orthorhombic Al4Mn2NiZn in Pmmm, no. 47, -4.5% equibiaxial strain in (001) by DFT-PBE => density of states within about 0.2 eV of the Fermi level 0.422 states/eV per atom, spin polarisation near the Fermi level 0.93 %, largest spin moment on one atom 2.398 μB, energy relative to the unstrained cell 20.82 meV/atom, mean in-plane stress, positive in tension -5.842 GPa
MnFe2Co2Ni7 in Amm2 by MEAM (force field) (remark: without LO-TO splitting) => highest zone-center phonon 301 cm⁻¹
monoclinic Mg3S4Se4Zn5 in Pm, no. 6, -0.75% strain applied along the [010] axis by HSE06@PBE => theoretical smallest direct gap 2.907 eV
monoclinic BiSSeTl in C2/m, no. 12 by DFT-PBE => lattice constant a 15.29 Å, lattice constant b 4.231 Å, lattice constant c 7.313 Å, density 7.450 g/cm³, mean distance to the nearest neighbour 2.985 Å, β of the conventional cell 98.95 °
tetragonal HfNbO8Zr2 in I-4, no. 82 by MACE-MPA-0 (machine-learned potential) => volume 11.5 Å³ per atom
Cu3Au-type MnNi3, -1.5% equibiaxial strain in (001) by DFT-PBE => density 8.581 g/cm³, mean distance to the nearest neighbour 2.484 Å, shortest distance from Ni to its first shell of neighbours 2.484 Å, longest distance from Ni to its first shell of neighbours 2.523 Å, strain normal to the (001) plane 1.606 %
orthorhombic PdPtSi2 in Pmc2_1, no. 26 by PET-OMat-S (machine-learned potential) (remark: without LO-TO splitting) => highest zone-center phonon 389 cm⁻¹
rocksalt NSc, under +1.5% shear between [001] and [110] by PET-OMAD-S (machine-learned potential) (remark: without LO-TO splitting) => highest zone-center phonon 346 cm⁻¹; vs lab value: NSc (Fm-3m): highest zone-centre phonon = 340.7 cm⁻¹ (film, spectroscopic ellipsometry)
In5AlP5As in P3m1 by DFT-PBEsol => volume 24.9 Å³ per atom
tetragonal CuS in P4_2/mmc, no. 131, -0.8% strain applied along the [100] axis by optB88-vdW => density of states within about 0.2 eV of the Fermi level 0.405 states/eV per atom, mean Fermi velocity 5.959 10⁵ m/s, energy relative to the unstrained cell 0.336 meV/atom, uniaxial stress, positive in tension -0.698 GPa
tetragonal GeO4Zr in P-4m2, no. 115 by GW (G0W0 from PBE) => theoretical smallest direct gap 1.811 eV
orthorhombic AlAs4Ga3 in Pmm2, no. 25 by DFT-PBE (remark: without LO-TO splitting) => highest zone-center phonon 359 cm⁻¹